At the PBE+U level, GdZnTl in No. 194 (+1.6% (0001) biaxial strain) (remark: doubtful) shows a density of states within about 0.2 eV of the Fermi level of 0.446 states/eV per atom and a spin polarisation near the Fermi level of -9.41 %.

At the PBE level, TiWO5 in Pmn21 (-0.5% biaxial strain in the (001) plane) shows a lattice constant a of 3.783 Å, a lattice constant b of 3.920 Å, a lattice constant c of 12.71 Å, a density of 5.494 g/cm³, a mean distance to the nearest neighbour of 1.806 Å and a shortest distance from W to its first shell of neighbours of 1.760 Å.

According to PBEsol, orthorhombic MgGeN2 in Pna21 has a hole mass (harmonic mean over directions) of 0.553 m_e.

At the r²SCAN level, BaGeCO in No. 156 shows a density of 4.776 g/cm³, a mean distance to the nearest neighbour of 2.138 Å, a lattice constant a of 3.945 Å, a lattice constant c of 6.138 Å and a mean distance from the Ba site to its 4 nearest neighbours of 2.598 Å.

According to r²SCAN, Mo3Mn3IrPt in No. 6 has a density of states within about 0.2 eV of the Fermi level of 1.108 states/eV per atom.

At the PBE level, LiF in No. 225 shows a volume of 8.4 Å³ per atom. When LiF (Fm-3m) is measured, the volume is 8.17 Å³/atom (diffraction).

According to AM05, ZnI2O6 in No. 4 (+1.5% (001) biaxial strain, out-of-plane dimension fixed) (remark: doubtful: it relaxed to a cell whose proportions differ from the given one's by over 8%) has an energy relative to the unstrained cell of 2.133 meV/atom and a mean in-plane stress, positive in tension of 1.499 GPa.

According to r²SCAN, MnRhAs in No. 189 has a volume of 15.1 Å³ per atom. Experimentally, it has a volume of 15.02 Å³/atom (diffraction).

According to PET-OMAD-S (machine-learned potential), PdAgCu2 in No. 123 (remark: without LO-TO splitting) has a top optical phonon of 224 cm⁻¹.

According to PBEsol, rutile SnO2 in P42/mnm (-1% biaxial strain in the (001) plane) has a volume of 12.1 Å³ per atom. Measurements on unstrained SnO2 (P42/mnm) find a volume of 11.92 Å³/atom (diffraction).

At the PBE0 level, CaCd2As2 in P-3m1 shows a calculated band gap of 1.45 eV.

At the PET-OMAD-S (machine-learned potential) level, RhCuAl2 in No. 123 (+1% (001) biaxial strain) (remark: without LO-TO splitting) shows a top optical phonon of 366 cm⁻¹.

At the PBEsol level, rock-salt ZrN in Fm-3m (+1% biaxial strain in the (001) plane) shows a lowest optical phonon at the zone centre (negative if imaginary) of 472.4 cm⁻¹.

According to r²SCAN, KMgBi in No. 129 has a volume of 33.6 Å³ per atom.

According to PBE, fcc Ni has a bulk modulus of 192 GPa. Measurements on Ni (Fm-3m) find a bulk modulus of 188 GPa (fcc, 0 K).

At the PBEsol level, KScHf2O6 in P4/mmm (remark: doubtful) shows a hole mass (harmonic mean over directions) of 1.187 m_e.

At the MACE-MPA-0 (machine-learned potential) level, Li2TaNbSe6 in R3 shows a lowest optical phonon at the zone centre (negative if imaginary) of 18.64 cm⁻¹.

According to PBEsol, ScAlO3 in No. 161 (-1.5% (0001) biaxial strain) has a strain normal to the (0001) plane of 1.230 %.

According to SevenNet-l3i5 (machine-learned potential), LiMnAs in P4/nmm has an energy of formation of -0.34 eV per atom.

According to LDA, Pt4S4Se3Te in No. 156 has a density of states within about 0.4 eV of the Fermi level of 0.541 states/eV per atom.

At the PBEsol level, SiO2 in P6422 shows a volume of 13.8 Å³ per atom. When it is measured, the volume is 13.23 Å³/atom (diffraction).

According to PBEsol, NaCl-type HfC (P = 3 GPa) has a volume of 12.2 Å³ per atom.

According to r²SCAN, Ag2CuIn in No. 156 (P = 5 GPa) has a lattice constant a of 2.944 Å, a lattice constant c of 8.857 Å, a density of 9.845 g/cm³, a mean distance to the nearest neighbour of 2.720 Å and a mean distance from the In site to its 12 nearest neighbours of 2.886 Å.

According to PBEsol, Cu6AlGe in No. 25 (-2% (100) biaxial strain) has a density of states within about 0.2 eV of the Fermi level of 0.275 states/eV per atom, an energy relative to the unstrained cell of 8.824 meV/atom and a mean in-plane stress, positive in tension of -6.276 GPa.

At the MACE-MPA-0 (machine-learned potential) level, CdZn3S2Se2 in No. 160 shows an elastic constant C44 of 19.64 GPa, a Poisson's ratio (Hill average) of 0.317, a longitudinal speed of sound in a polycrystal of 4.327 km/s, a transverse speed of sound in a polycrystal of 2.241 km/s and an elastic Debye temperature of 261.0 K.

According to r²SCAN, hexagonal ZnTe in No. 186 has a volume of 28.6 Å³ per atom. Experimentally, it has a volume of 27.59 Å³/atom (diffraction).

At the LDA level, ordered Sc0.5Al0.5N in No. 166 (remark: doubtful: it includes the strain energy of another functional's geometry) shows an energy of formation of -1.95 eV per atom.

At the PET-MAD-S 1.6 (machine-learned potential) level, SrZrPt4 in No. 216 (+1.5% (110) biaxial strain) shows an energy relative to the unstrained cell of -0.596 meV/atom and a mean in-plane stress, positive in tension of 0.748 GPa.

According to rev-vdW-DF2, PtMoS4 in No. 10 has an energy of formation of -0.46 eV per atom.

At the PBEsol level, a two-dimensional crystal of HfNbS4 shows a density of states within about 0.2 eV of the Fermi level of 0.354 states/eV per atom.

According to WC, IrFeCoSi in No. 216 has a density of states within about 0.2 eV of the Fermi level of 1.086 states/eV per atom, a mean Fermi velocity of 2.428 10⁵ m/s, a spin polarisation near the Fermi level of -60.94 % and a largest spin moment on one atom of 2.628 μB.

At the CHGNet 0.3.0 (machine-learned potential) level, dhcp Al shows a volume of 16.6 Å³ per atom. Measurements on Al (Fm-3m) find a volume of 16.41 Å³/atom (diffraction).